Calculations on Mn4S3Te in Cm with PBEsol+SOC (remark: not the ground state) yield a net magnetic moment μ of 2.47 μ_B/atom.

Calculations on TaCuGeSi in P4/nmm, no. 129 with r²SCAN yield a resistivity ρ at 300 K of 54.6 μΩ-cm.

Calculations on Ta$_4$Ru$_3$Al intermetallic in P4/mmm, no. 123 with DFT-LDA yield a volume per atom of 15.5 Å3/atom.

With GGA-PBEsol, we obtain for Nb$_2$W$_5$ intermetallic in R-3m, no. 166 a resistivity ρ at 300 K of 4.3 μΩ-cm.

Measurements on Nb2N (phase not stated) find a formation enthalpy of -252.7 kJ/mol (298 K). Calculations on niobium subnitride (Nb$_2$N) in Pnnm, no. 58 with rev-vdW-DF2 (remark: doubtful: it includes the strain energy of another functional's geometry) yield a formation enthalpy of -1.03 eV atom⁻¹.

With GGA-PBEsol, we obtain for the magnesium beryllium lead arsenide MgBePb$_2$As$_4$ in I-4, no. 82 a volume per atom of 25.8 Å3/atom.

With MS2, we obtain for RbLi2VO4 in I-42m a hole effective mass (harmonic mean over directions) of 2.075 m_0.

With GGA-PBEsol, we obtain for VIn2F4 in I4/mmm a volume per atom of 17.1 Å3/atom.

In experiments on Zr3Rh (phase not stated), the band gap is 0 eV (a metal, no gap). Calculations on Zr$_3$Rh intermetallic in Pm-3n, no. 223 with HSE03+SOC yield a calculated band gap E$_g$ of 0.00 eV.

With HISS, we obtain for ordered Hg$_{0.4}$Zn$_{0.6}$Se$_{0.2}$Te$_{0.8}$ in R3m, no. 160 (at the lattice parameters of Cd$_2$Zn$_3$SeTe$_4$) a calculated minimum direct energy gap of 0.707 eV.

In experiments on BP (F-43m), the volume is 11.68 Å³/atom (diffraction). Calculations on zinc-blende boron monophosphide with PET-MAD-S 1.6 (machine-learned potential) yield a volume per atom of 11.7 Å3/atom.

With PET-OMAD-S (machine-learned potential), we obtain for GeSn$_6$C in P3m1, no. 156 (remark: without LO-TO splitting) a highest-frequency Γ mode without LO–TO splitting of 501 cm⁻¹.